Calculated properties

Sb2SeSTe (P2/m)
functional: LDA
remark: doubtful: it includes the strain energy of another functional's geometry
energy of formation: -0.2 eV/atom

lacunar spinel Mo4GaSe8, neutral Se vacancy (3-fold site), vs. pure elements, 26 atoms/cell
functional: PET-OMat-S (machine-learned potential)
defect formation energy: 3.3 eV

(100)-oriented SnSi2CGe2 surface (Imm2), t_film = 7.5 Å
functional: LDA
mean distance to the nearest neighbour: 2.065 Å
distance between the film's outermost nuclei: 6.414 Å
shortest distance between two atoms: 1.768 Å

gaspéite (nickel carbonate), N on the O site, 16.7% N doping
functional: r2SCAN
remark: not the ground state; doubtful: the moment doesn't fit the electron count, so bands are partly filled on this k-mesh
net spin moment of the cell: 4.179 μB
largest spin moment on one atom: 1.589 μB

WMoGe2Si2 (P4mm), neutral Si vacancy (next to 5 Ge, 4 Mo and 1 W), vs. pure elements, 24 atoms/cell
functional: PBEsol
defect formation energy: 2.4 eV

(0001)-oriented rhombohedral antimony surface, t_film = 14.7 Å
functional: PBEsol+SOC
remark: doubtful: it includes the strain energy of another functional's geometry
surface energy: 0.3 J/m2

NbSiC2 (P3m1)
functional: PBE
density of states within about 0.4 eV of the Fermi level: 0.227 states/eV per atom

HfWTi2O8 (Cmm2), neutral Ti vacancy (site 2 of 2), vs. pure elements, 24 atoms/cell
functional: LDA
remark: doubtful: it includes the strain energy of another functional's geometry
defect formation energy: 4.4 eV

(11-20)-oriented WSiC2 surface (R3m), t_film = 9.3 Å
functional: WC
remark: doubtful: it includes the strain energy of another functional's geometry
surface energy: 2.2 J/m2

(010)-oriented GeSi2N4 surface (P21/m), t_film = 7.4 Å
functional: PBEsol
ionization energy: 5.9 eV

TiVNb2O8 (Immm)
functional: PBEsol
energy of formation: -2.8 eV/atom

W2TaMoGe2Si6 (I4mm)
functional: MACE-MPA-0 (machine-learned potential)
bulk modulus: 246 GPa

wurtzite cadmium selenide, neutral Se vacancy, cell size N_atoms = 36
functional: HSE06
computed widest gap near the Fermi level: 2.416 eV
computed gap between filled and empty levels: 2.416 eV
measured: undoped CdSe (hexagonal, P63mc): band gap 1.74 eV

ordered InTe0.5Se0.5 (R3m), 2D sheet, 1-layer slab
functional: HSE06@PBE
computed band gap: 1.7 eV

WTi5C6 (C2/m)
functional: LDA
shortest distance between two atoms: 2.118 Å

CoNi3Si4 (R3), Ga on the Si site (next to 1 Co, 6 Ni and 6 Si), 1 of 16 replaced
functional: PBE
substitution energy: -0.2 eV

tetragonal strontium titanate (I4/mcm)
functional: r2SCAN
volume: 12 Å³/atom
measured: volume 11.84 Å³/atom (diffraction)

InGaSeS (P3m1)
functional: PBE+D3(BJ)
volume: 25 Å³/atom

CoNiAl2, slab cut parallel to the (110) plane, ~10 Å thick, outermost Al replaced by Cu
functional: r2SCAN
remark: doubtful
work function: 4.8 eV

TaNbC2 (P-6m2), (11-20) surface, 3.7 Å film
functional: BLYP
work function: 3.4 eV

(0001)-oriented t-tellurium surface, t_film = 6.0 Å
functional: LDA
electron affinity: 5.0 eV
measured: Te (hexagonal, P3121): electron affinity 4.44 eV

BiSb, (11-20) film, about 9 Å thick
functional: PBE
lattice constant a: 4.720 Å
lattice constant b: 7.775 Å
mean distance to the nearest neighbour: 3.003 Å
height between the outermost atoms: 7.103 Å

LaHg2 (P6/mmm)
functional: PBEsol
volume: 25 Å³/atom
measured: volume 25.83 Å³/atom (diffraction)

Al2Cu (P-3m1), Co on the Cu site, 1 of 9 replaced
functional: PBEsol
substitution energy: -0.3 eV